First-principles data

When MoC (P-6m2) is measured, the formation enthalpy is -8.4 kJ/mol (simple hexagonal, 298 K). When γ-MoC (P-6m2) is calculated with DFT-PBE, the enthalpy of formation is -0.19 eV per atom.

We ran DFT-PBE on cubic perovskite PbZrO3 and found that its enthalpy of formation is -2.44 eV per atom.

When tetragonal V2CN (P4/mmm) is calculated with PET-MAD-S 1.6 (machine-learned potential), the enthalpy of formation is -0.87 eV per atom.

In the lab, LuS (Fm-3m) shows a formation enthalpy of -416.6 kJ/mol (powder, 298 K, Knudsen effusion mass spectrometry with Gibbs-Duhem integration). When cubic LuS (F-43m) is calculated with DFT-r2SCAN, the enthalpy of formation is -1.75 eV per atom.